DFT-r2SCAN predicts that Br1 C2 Li1 N2 (C2/m) has a computed direct gap E_g,dir of 5.038 eV.

PET-OMat-S (machine-learned potential) gives Ca1 La2 Ru1 (R3̄m) a wavenumber of the lowest-lying optical phonon at the Brillouin zone centre (negative if imaginary) of 37.87 cm^-1.

vdW-DF2 gives Ba1 Ca1 O6 Ra1 Te1 (F4̄3m) an E_f of -2.63 eV/atom.

vdW-DF2 gives CdHgTe2 (R3m) a mean atomic volume of 40.2 A^3/atom.

DFT-PBEsol predicts that Fe2 N1 Ni1 Zn1 (P4/mmm) (remark: without LO-TO splitting) has a maximum zone-center phonon frequency (no LO-TO splitting) of 653 cm^-1.

DFT (LDA) gives Ba2ScAuO4 (P4/mmm) a hole effective mass (harmonic mean over directions) of 0.893 mₑ, a shear modulus (VRH average) of 36.49 GPa, a modulus of elasticity (Hill average) of 98.30 GPa, a single-crystal elastic constant C11 of 191.1 GPa and a single-crystal elastic constant C12 of 58.86 GPa.

DFT-r2SCAN predicts that TiIn (Pmma) has a B_0 of 102 GPa.

DFT-HSE06 predicts that Cu1 Pd1 Y2 (Fm3̄m) has a computed energy gap of 0.00 eV.

DFT (LDA) predicts that Mg2 Se3 Sn2 Te1 (Cm) ((100) plane strained biaxially by -3%) has a mean atomic volume of 23.7 A^3/atom.

MACE-MPA-0 (machine-learned potential) gives As1 Cl6 K2 Tl1 (R3) ((112̄0) plane strained biaxially by +0.8%) a mean atomic volume of 33.5 A^3/atom.

DFT-r2SCAN gives O2 S1 Ti2 (C2) a mean atomic volume of 12.9 A^3/atom.

DD-r2SCANH gives B1 Cu2 Ga1 S4 (I4̄) a computed direct gap E_g,dir of 3.145 eV.

RPA@r2SCAN predicts that Li1 Mg1 P1 Pt1 (F4̄3m) (remark: doubtful: it includes the strain energy of another functional's geometry) has an E_f of -0.56 eV/atom.

DFT-PBEsol predicts that Cs1 F1 H1 (C2/m) (remark: doubtful) has an electron band mass of 0.76 mₑ.

r2SCAN+rVV10 gives C2F4 (P21/c) (at 4 GPa) a computed energy gap of 5.69 eV.

M06 predicts that Al2 In1 N4 Sc1 (P2/m) ((001)-plane biaxial strain: +2%, cell clamped out of plane) has a computed direct gap E_g,dir of 3.669 eV.

DFT-HSE06 gives C1 Ni2 (I4/mcm) (remark: doubtful) a density of states N(E) averaged over approximately E_F ± 0.2 eV of 0.132 states/eV per atom.

r2SCAN+rVV10 gives Al4 S3 Si4 Te1 (Pm) an average distance d_avg from Te to the 3 nearest atoms of 2.622 angstrom and an average distance d_avg from S to the 3 nearest atoms of 2.352 angstrom.

PET-OMat-S (machine-learned potential) gives BaLa2Zn2 (Cmmm) (remark: without LO-TO splitting) a maximum zone-center phonon frequency (no LO-TO splitting) of 154 cm^-1.

DFT-PBEsol gives Ag1 As1 F6 Rb2 (Fm3̄m) a static ε_r of 15.6.

PBEsol0+SOC gives Pb1 S1 Se3 Sn2 Zn1 (Cm) a ΔE_mix vs. Cm PbSn₂ZnS₄ and Cm PbSn₂ZnSe₄ of 7.122 meV per atom.

GAM predicts that Al1 Si1 Y1 (P6̄m2) (remark: doubtful: it relaxed to a cell whose proportions differ from the given one's by over 8%) has an E_f of -0.38 eV/atom.

As measured, Cu2CdSnS4 (I-42m) at ambient pressure has a band gap of 1.38 eV. revPBE0 predicts that stannite Cu2CdSnS4 (I-42m) (at 1.5 GPa) has a computed energy gap of 1.95 eV.

DFT-PBEsol predicts that Cu1 Lu1 Ni1 Zn1 (R3m) has a mean atomic volume of 15.6 A^3/atom.